Electronic dielectric constant, by material and method

chalcopyrite ZnSnAs2 (I-42d)
- calculated, r²SCAN+rVV10 shifted to the HSE06 gap: 12.4
- calculated, r²SCAN+rVV10 with independent particles and G0W0's gap, on the r²SCAN+rVV10 structure: 12.7
- calculated, HSE06+D3: 11.6
- calculated, r²SCAN+rVV10 with independent particles and HSE06's gap: 12.41
- calculated, r²SCAN+rVV10 with independent particles and HSE06's gap, on the r²SCAN+rVV10 structure: 12.4
- calculated, DFT (r2SCAN): 13.7
- calculated, r²SCAN+rVV10 with independent particles and r²SCAN+rVV10's gap, on the r²SCAN+rVV10 structure: 14.1
- calculated, r²SCAN with independent particles and r²SCAN's gap: 14.34
- expt.: 13 (in the basal plane)

EuWO4 (I41/a)
- calculated, hybrid DFT (HSE06): 3.7
- calculated, PBE0: 3.68
- calculated, DFT-LDA: 17.3
- calculated, r²SCAN shifted to the HSE06 gap: 5.96
- calculated, B3LYP: 3.76
- calculated, r²SCAN with independent particles and HSE06's gap, on the r²SCAN structure: 5.97
- calculated, HSEsol: 4.02
- calculated, RPBE: 7.72
- expt.: 3.24 (scheelite type)

cinnabar (HgS)
- calculated, DFT (r2SCAN): 7.65
- expt.: 6.9 (in the basal plane, optical measurement below the gap)
- expt.: 6.3 (α, in the basal plane)

tetragonal KN3 (I4/mcm)
- calculated, r²SCAN0: 2.41
- calculated, PBE0: 2.39
- calculated, DFT (PBEsol): 2.602
- calculated, hybrid DFT (HSE06): 2.4
- calculated, SG4: 2.525
- calculated, DFT-LDA: 2.611
- calculated, DFT (r2SCAN): 2.48
- calculated, revPBE: 2.32
- expt.: 2.3